DFT results

PBE+U run on MgGd₂Co₆Ni₃ [R3m, No. 160] finished: lattice constant a = 4.974 Å, lattice constant c = 23.84 Å
PBE run on Ba₃ZrTi₂O₉ [Cmmm, No. 65], -0.8% uniaxial strain along [100] finished: lattice constant a = 5.742 Å, lattice constant b = 17.39 Å, lattice constant c = 4.132 Å, density = 5.981 g/cm³, mean distance to the nearest neighbour = 2.175 Å, shortest distance from O to its first shell of neighbours = 1.974 Å
rev-vdW-DF2 run on MgSnGe2O4 [I4mm], at 0.5 GPa finished: lattice constant a = 3.724 Å, lattice constant c = 17.70 Å, density = 4.768 g/cm³, mean distance to the nearest neighbour = 2.055 Å, shortest distance from Mg to its first shell of neighbours = 1.965 Å, longest distance from Mg to its first shell of neighbours = 1.965 Å
PBE+D3(BJ) run on BiSbTe3 [R3m], at 4.5 GPa finished: lattice constant a = 4.211 Å, lattice constant c = 29.08 Å, density = 7.961 g/cm³, mean distance to the nearest neighbour = 3.010 Å, shortest distance from Bi to its first shell of neighbours = 3.020 Å, longest distance from Bi to its first shell of neighbours = 3.154 Å
PBEsol run on Ce₂RuAlO₆ [P4/mmm, No. 123], at 10 GPa finished: lattice constant a = 5.317 Å, lattice constant c = 3.769 Å, density = 7.858 g/cm³, mean distance to the nearest neighbour = 2.000 Å, shortest distance from Ru to its first shell of neighbours = 1.885 Å, longest distance from Ru to its first shell of neighbours = 1.954 Å
PBE run on HfZrSn₄S₁₂, two-dimensional structure, +2% uniaxial strain along a shortest lattice vector finished: lattice constant a = 7.508 Å, lattice constant b = 9.772 Å, mean distance to the nearest neighbour = 2.591 Å, height between the outermost atoms = 2.950 Å, shortest distance from Hf to its first shell of neighbours = 2.574 Å, longest distance from Hf to its first shell of neighbours = 2.591 Å
PBE run on W6CdSiSe6 [P-6] finished: lattice constant a = 8.407 Å, lattice constant c = 4.607 Å, density = 10.11 g/cm³, mean distance to the nearest neighbour = 2.686 Å
PBE+U run on Gd3NbSb5 [P63/mcm] finished: lattice constant a = 9.325 Å, lattice constant c = 6.220 Å
PBE run on tetragonal BaTiO₃, +0.75% biaxial strain in the (001) plane finished: lattice constant a = 4.026 Å, lattice constant c = 4.175 Å, density = 5.722 g/cm³, mean distance to the nearest neighbour = 2.101 Å, shortest distance from Ti to its first shell of neighbours = 1.819 Å, longest distance from Ti to its first shell of neighbours = 2.022 Å [expt.: unstrained BaTiO3 (P4mm): density 6.04 g/cm³; unstrained BaTiO3 (tetragonal, P4mm): a = 3.994, c = 4.022 Å (polycrystal, X-ray diffraction)]
PBE run on YSc₂In₂N₅ [R3̄m, No. 166] finished: lattice constant a = 3.331 Å, lattice constant c = 39.83 Å, density = 6.228 g/cm³, mean distance to the nearest neighbour = 2.324 Å
r2SCAN run on Pb₂HfZrO₆ [I4mm, No. 107], at 5 GPa finished: lattice constant a = 5.780 Å, lattice constant c = 8.379 Å, density = 9.255 g/cm³, mean distance to the nearest neighbour = 2.122 Å, mean distance from the Zr site to its 6 nearest neighbours = 2.083 Å
PBEsol run on Ni4GeSi3 [Pm], -2.4% biaxial strain in the (001) plane finished: lattice constant a = 5.059 Å, lattice constant b = 3.285 Å, lattice constant c = 5.745 Å, density = 6.813 g/cm³, mean distance to the nearest neighbour = 2.266 Å, shortest distance from Ni to its first shell of neighbours = 2.247 Å
PBE run on Ca₃Mn₂O₇ [Cmcm, No. 63], -1.2% uniaxial strain along [001] finished: lattice constant a = 19.21 Å, lattice constant b = 5.410 Å, lattice constant c = 5.227 Å, density = 4.185 g/cm³, mean distance to the nearest neighbour = 2.005 Å, shortest distance from Ca to its first shell of neighbours = 2.300 Å [expt.: Ca3Mn2O7 (Cmcm): a = 19.37, b = 5.27, c = 5.27 Å (diffraction, on the paper's own axes)]
rev-vdW-DF2 run on ordered W₀.₂₅Mo₀.₇₅Te₂ [Imm2, No. 44], -0.5% uniaxial strain along [001] finished: lattice constant a = 3.539 Å, lattice constant b = 28.16 Å, lattice constant c = 6.093 Å, density = 8.163 g/cm³, mean distance to the nearest neighbour = 2.729 Å, shortest distance from Mo to its first shell of neighbours = 2.728 Å
PBEsol run on TiMoCo4 [F-43m], +1.5% uniaxial strain along [111] finished: lattice constant a = 6.566 Å, density = 8.908 g/cm³, mean distance to the nearest neighbour = 2.440 Å, shortest distance from Co to its first shell of neighbours = 2.299 Å, longest distance from Co to its first shell of neighbours = 2.345 Å, mean transverse strain = -0.379 %
r2SCAN run on ZrWC [P3m1], -1.5% biaxial strain in the (11-20) plane finished: lattice constant a = 3.113 Å, lattice constant c = 4.993 Å, density = 11.23 g/cm³, mean distance to the nearest neighbour = 2.169 Å, shortest distance from W to its first shell of neighbours = 2.127 Å, longest distance from W to its first shell of neighbours = 2.151 Å
PBEsol run on PbSrHfZrO₆ [F4̄3m, No. 216] finished: lattice constant a = 8.249 Å, density = 7.816 g/cm³, mean distance to the nearest neighbour = 2.232 Å
r2SCAN run on ScGaO₃ [P6₃/mmc, No. 194] finished: lattice constant a = 3.286 Å, lattice constant c = 11.76 Å, density = 4.915 g/cm³, mean distance to the nearest neighbour = 1.967 Å
PBE run on NaC [I4₁/acd, No. 142] finished: lattice constant a = 6.763 Å, lattice constant c = 12.59 Å, density = 1.615 g/cm³, mean distance to the nearest neighbour = 1.934 Å [expt.: a = 6.756, c = 12.688 Å (tetragonal), density 1.575 g/cm³ (288 K)]
PBEsol run on ZnO [F4̄3m, No. 216], -1.5% biaxial strain in the (111) plane finished: lattice constant a = 4.534 Å, density = 5.802 g/cm³, mean distance to the nearest neighbour = 1.963 Å, shortest distance from Zn to its first shell of neighbours = 1.963 Å, longest distance from Zn to its first shell of neighbours = 1.964 Å, strain normal to the (111) plane = 1.362 % [expt.: unstrained ZnO (hexagonal, P63mc): density 5.7 g/cm³ (293 K); unstrained ZnO (zinc-blende, F-43m): a = 4.47 Å]
PBE+D3(BJ) run on MoReTe4 [P-6m2], at 1.5 GPa finished: lattice constant a = 3.477 Å, lattice constant c = 13.25 Å, density = 9.491 g/cm³, mean distance to the nearest neighbour = 2.693 Å, shortest distance from Re to its first shell of neighbours = 2.681 Å, longest distance from Re to its first shell of neighbours = 2.681 Å
PBEsol run on GeF₂ [Pnma, No. 62] (remark: doubtful) finished: lattice constant a = 6.451 Å, lattice constant c = 8.212 Å
PBE run on Co3Pd [Imm2], no spin finished: lattice constant a = 2.579 Å, lattice constant b = 8.278 Å, lattice constant c = 4.397 Å, density = 10.02 g/cm³, mean distance to the nearest neighbour = 2.492 Å
PBE run on Sr₂HfRuO₆ [P4/mcc, No. 124] finished: lattice constant a = 5.683 Å, lattice constant c = 8.161 Å, density = 6.939 g/cm³, mean distance to the nearest neighbour = 2.144 Å, shortest distance from Ru to its first shell of neighbours = 2.006 Å, longest distance from Ru to its first shell of neighbours = 2.040 Å
PBEsol run on Na₆Cl₅I [Cmmm, No. 65] finished: lattice constant a = 5.803 Å, lattice constant b = 17.20 Å, lattice constant c = 5.797 Å, density = 2.538 g/cm³, mean distance to the nearest neighbour = 2.800 Å
PBEsol run on WN [P6₃/mmc, No. 194], -3% biaxial strain in the (0001) plane finished: lattice constant a = 2.747 Å, lattice constant c = 11.70 Å, density = 17.20 g/cm³, mean distance to the nearest neighbour = 2.139 Å, shortest distance from W to its first shell of neighbours = 2.122 Å, longest distance from W to its first shell of neighbours = 2.193 Å [expt.: unstrained WN (phase not stated): density 15940 kg/m³]
PBE run on FeBiAsS [P4/nmm, No. 129] finished: lattice constant a = 4.516 Å, lattice constant c = 8.409 Å, density = 7.201 g/cm³, mean distance to the nearest neighbour = 2.593 Å
PBEsol run on Fe₂SbTe [P6̄m2, No. 187], -0.8% uniaxial strain along [0001] finished: lattice constant a = 3.978 Å, lattice constant c = 4.897 Å, density = 8.933 g/cm³, mean distance to the nearest neighbour = 2.523 Å, shortest distance from Sb to its first shell of neighbours = 2.604 Å, longest distance from Sb to its first shell of neighbours = 2.604 Å
PBE+U run on Na3Cr4O8 [Pmmn] finished: lattice constant a = 3.008 Å, lattice constant b = 11.12 Å, lattice constant c = 10.30 Å
PBE run on PdNi₇Ge₄Si₄ [Pm, No. 6], +0.75% biaxial strain in the (001) plane finished: lattice constant a = 5.857 Å, lattice constant b = 3.425 Å, lattice constant c = 10.72 Å, density = 7.104 g/cm³, mean distance to the nearest neighbour = 2.344 Å, shortest distance from Si to its first shell of neighbours = 2.297 Å
r2SCAN run on ordered InTe₀.₅S₀.₅ [Ima2, No. 46] finished: lattice constant a = 6.849 Å, lattice constant b = 8.377 Å, lattice constant c = 8.313 Å, density = 5.421 g/cm³, mean distance to the nearest neighbour = 2.811 Å
rev-vdW-DF2 run on Ge2BiSbTe5 [R3m] finished: lattice constant a = 4.262 Å, lattice constant c = 53.68 Å, density = 6.572 g/cm³, mean distance to the nearest neighbour = 2.975 Å